| Compound | Space group | Case | Theory | Remark | Result | measured |
|---|---|---|---|---|---|---|
| O6 Pb2 Si1 Ti1 | P4/mmm | - | DFT-PBEsol | - | calculated E_gap 1.44 eV | - |
| ordered Sn0.5Ge0.5O2 | Cmmm | (001) plane strained biaxially by +2%, remaining dimensions unchanged | DFT-PBEsol | - | calculated E_gap 0.56 eV | - |
| ordered Cs0.5Rb0.5GeBr3 | Pm | - | DFT (r2SCAN) | - | ΔHf -1.33 eV atom⁻¹ | - |
| Ba1 Co2 Li9 | P6/mmm | - | DFT (LDA) | - | electronic density of states near the Fermi level (within about 0.4 eV) 0.800 states/eV per atom; spin polarization ratio near the Fermi energy -43.84 %; maximum local spin moment 1.167 μ_B | - |
| TiTaAlC | P-3m1 | -1.5% biaxial strain in the (0001) plane | DFT-PBEsol | - | electronic density of states near the Fermi level (within about 0.2 eV) 0.269 states/eV per atom; strain-induced change in total energy 8.527 meV per atom; average of the two in-plane principal stresses (tension taken as positive) -6.122 GPa | - |
| Ag1 Cu1 In2 S4 | I-4 | - | DFT-PBEsol | - | unit-cell edge length a 5.613 Å; c-axis length 11.29 Å; crystal density 4.941 g/cm³; mean NN distance 2.360 Å | - |
| ordered W0.5Mo0.5S1.75Se0.25 | P3m1 | - | DFT (r2SCAN) | - | hole effective mass (harmonic mean over directions) 0.820 m_0 | - |
| ordered Ga0.5Sc0.5N | P-4m2 | - | SCAN | - | ΔHf -1.16 eV atom⁻¹ | - |
| N3 W2 Zr1 | I4/mmm | - | DFT (r2SCAN) | - | ΔHf -0.48 eV atom⁻¹ | - |
| LaLi2In | Fm-3m | at 1 GPa | DFT-PBEsol | - | lowest optical phonon frequency at Γ (imaginary shown as negative) 98.06 cm⁻¹ | - |
| TaNbO5 | P21/m | -4.5% biaxial strain in the (001) plane, other dimensions held | DFT-PBEsol | - | strain-induced change in total energy 94.97 meV per atom; average of the two in-plane principal stresses (tension taken as positive) -26.49 GPa | - |
| CdCl2 (cadmium dichloride) | R-3m | under uniaxial strain of +1.5% in the [1-100] direction | HSE06@PBE | - | calculated E_gap 4.67 eV | unstrained CdCl2 (R-3m): band gap = 6.4 eV (single crystal, near-normal-incidence reflectance) |
| ordered In0.5Ga0.5As0.5Sb0.5 | Pmm2 | - | DFT-PBEsol | - | crystal density 5.573 g/cm³; mean NN distance 2.582 Å; unit-cell edge length a 4.285 Å; unit cell dimension b 4.323 Å; c-axis length 6.132 Å; ⟨dNN⟩ (As site, 4-fold coordination) 2.584 Å | - |
| As1 B1 Ga1 Sb1 | R3m | - | DFT (LDA) | - | ΔHf 0.23 eV atom⁻¹ | - |
| ordered GaSe0.5S0.5 | P63mc | biaxial ε∥ = -1%, (0001) plane | PBEsol+D3(BJ) | - | electron effective mass 0.47 m_0 | - |
| MgSnN2 (magnesium tin nitride) | R3m | - | DFT-PBEsol | - | ΔHf -0.33 eV atom⁻¹ | - |
| Cs1 La1 S2 | R-3m | (0001) plane strained biaxially by +3%, remaining dimensions unchanged | PET-OMAD-S (machine-learned potential) | - | lowest optical phonon frequency at Γ (imaginary shown as negative) 49.49 cm⁻¹ | - |
| SrHfO3 (strontium hafnium oxide) | P4/mbm | - | PBE0@PBE | - | calculated minimum direct band gap 6.379 eV | SrHfO3 (Pnma): band gap = 6.1 eV (film, spectroscopic ellipsometry) |
| ScAlO3 (scandium orthoaluminate) | R3c | using the GaAlO3 cell parameters | DFT (r2SCAN) | - | calculated minimum direct band gap 5.609 eV | - |
| Al1 Fe1 Ni3 Pd3 | P-4m2 | - | SCAN | - | electronic density of states near the Fermi level (within about 0.2 eV) 0.520 states/eV per atom; spin polarization ratio near the Fermi energy -53.64 %; maximum local spin moment 3.406 μ_B | - |
| Ga2AlPAs2 | P3m1 | - | PET-MAD-S 1.6 (machine-learned potential) | - | elastic stiffness constant C44 37.58 GPa; VRH Poisson's ratio 0.245; theoretical Vickers hardness (Hv, empirical model) 6.414 GPa; aggregate compressional wave velocity VP 5.368 km s⁻¹; shear sound speed (polycrystalline) 3.118 km s⁻¹; ΘD (elastic) 367.6 K | - |
| 2H-copper(I) aluminate | - | biaxial ε∥ = -3.6%, (0001) plane | rigid-ion Morse (force field) | without LO-TO splitting | highest phonon wavenumber at q = 0 (without LO–TO splitting) 1015 cm⁻¹ | unstrained CuAlO2 (delafossite, R-3m): highest zone-centre phonon = 767 cm⁻¹ (powder, Raman spectroscopy) |
| Ba2 Nb1 O6 Sn1 | P4/mmm | - | SCAN | - | calculated E_gap 0.00 eV | - |
| ordered WS1.5Se0.5 | - | nanosheet | HSE06@PBE | - | calculated E_gap 2.36 eV | - |
| Hf1 O6 Si1 Zr1 | P3m1 | - | DFT-PBEsol | - | atomic volume 9.8 Å³/atom | - |
| Hf5 N6 Sn1 | C2/m | - | revPBE | - | electronic density of states near the Fermi level (within about 0.4 eV) 0.284 states/eV per atom | - |
| Ba1 F6 Zn2 | P-3m1 | - | PET-MAD-S 1.6+D3(BJ) (machine-learned potential) | - | ΔHf -2.99 eV atom⁻¹ | - |
| Ge5 Pb1 Si10 | P1 | - | HSE06@PBE | doubtful: the step to a band edge, which was taken from another method's bands, may not hold here | calculated minimum direct band gap 0.894 eV | - |
| Ca3 N1 P1 | Pm-3m | - | MACE-MPA-0 (machine-learned potential) | - | ΔHf -1.04 eV atom⁻¹ | - |
| Al2 C4 Mo3 Ti3 | P3m1 | biaxial ε∥ = -1%, (10-10) plane | DFT-PBE | - | c-axis length 18.51 Å; crystal density 6.006 g/cm³; mean NN distance 2.211 Å; minimum distance from Mo to its nearest neighbors 2.095 Å; longest Mo bond length in the first coordination shell 2.220 Å; strain along the (10-10) plane normal 0.642 % | - |
| zincblende indium monophosphide | - | biaxial ε∥ = +1%, (001) plane | PET-OMat-S+D3(BJ) (machine-learned potential) | - | strain-induced change in total energy 1.221 meV per atom; average of the two in-plane principal stresses (tension taken as positive) 0.773 GPa | - |
| Cu2 Ni1 | I4/mmm | - | DFT (LDA) | - | atomic volume 10.5 Å³/atom | - |